Within r2SCAN+rVV10, Ta5S2 (I4/mmm) is found to have a bulk modulus of 117 GPa.
Sr2BeSiF2 (P6_3/mmc) was studied in r2SCAN+rVV10, where its magnetization M equals 0.0 μB/atom.
CaNiN (P4_2/mmc) was studied in r²SCAN, where its ρ equals 4.28 g/cm³ and its E_coh per atom equals 4.60 eV/atom.
Within r²SCAN, Zr3N4 (Fd-3m) (remark: without LO-TO splitting) is found to have a highest-frequency Γ mode without LO–TO splitting of 784 cm-1.
Within r2SCAN+rVV10, Nb4In2SnB2 (P-6m2) is found to have a shear modulus of 60 GPa and an elastic modulus of 158 GPa.
Within r²SCAN, BaNb2O4 (Cmm2) is found to have a mean atomic volume of 14 Å³/atom.
Within PBEsol, ScGaO3 (R-3) is found to have a magnetization M of 0.0 μB/atom.
Within r²SCAN, LiCo6Ge6 (P6/mmm) is found to have a mean atomic volume of 13 Å³/atom. Measurements on it find a volume of 13.12 Å³/atom (diffraction).
CaSb (P6_3/mmc) was studied in r²SCAN, where its mean E_vac for a set of vacancies equals 1.37 eV.
Co4Al3Si (P4/mmm) was studied in r²SCAN, where its maximum local magnetic moment equals 0.73 μ_B, its saturation magnetic polarisation Js equals 0.21 T, its absolute spin polarisation at the Fermi level equals 54 % and its energetic preference for ferromagnetism over the lowest-lying alternative ordering equals 7 meV per magnetic atom.
Within derived from the study of a defect (r2SCAN, against HSE06's band edges), and from the study of self-trapping (r2SCAN, with the carrier's self-interaction removed), beta-MgMoO4 is found to have an energy cost of replacing a hole with a proton of -1.42 eV.
Within r2SCAN+rVV10, CsBa6Ru2Ir3O18 (C2/m) is found to have a magnetization M of 0.1 μB/atom.
Within r²SCAN, Ba3InO (Pm-3m) is found to have a maximum local magnetic moment of 0.31 μ_B, a saturation magnetic polarisation Js of 0.06 T, an absolute spin polarisation at the Fermi level of 42 % and an energetic preference for ferromagnetism over the lowest-lying alternative ordering of 7 meV per magnetic atom.
Within r²SCAN, La12Ir5OsO36 (P-1) is found to have a bulk modulus of 82 GPa.
Within RPBE, Ni2InSi2(001) (I4/mmm) is found to have an Ead of H using RPBE of -0.34 eV.
Within r²SCAN, Nb2IrB3 (P-3m1) is found to have a mean atomic volume of 11 Å³/atom.
Within r²SCAN, Cs2PdS (Cmcm) is found to have a formation energy of -0.8 eV/atom.
Within r²SCAN, Zn2Ti4N3 (P-3m1) is found to have a formation energy of -1.4 eV/atom.
Within r²SCAN, Zn3Sn3Sb6O16 (Pccm) is found to have a magnetization M of 0.0 μB/atom.
BiVO4(010) (Pbcn) was studied in the study of adsorption in HSE06+D4 (starting from r2SCAN's structures), where its HSE06-D4 adsorption energy of OH equals 2.43 eV.
Within DD-RSH-CAM with spin-orbit coupling, CdZnGe2P4 (I-4) is found to have a theoretical DD-RSH-CAM minimum direct gap minus fundamental gap of 0.05 eV.
Lu8Hf3Se18 (C2) was studied in r2SCAN+D4, where its ρ equals 7.23 g/cm³ and its signed distance to the hull of all other phases (positive above) equals 39 meV per atom.
Within r²SCAN, Bi11CmO12(SO3)6 (P1) (remark: the magnetic order is undecided) is found to have a maximum local magnetic moment of 6.48 μ_B, a saturation magnetic polarisation Js of 0.12 T and an energetic preference for ferromagnetism over the lowest-lying alternative ordering of 0.0 meV per magnetic atom.
Within DD-RSH-CAM with spin-orbit coupling, Cs4MgS3 (P-1) is found to have a theoretical energy band gap of 4.5 eV.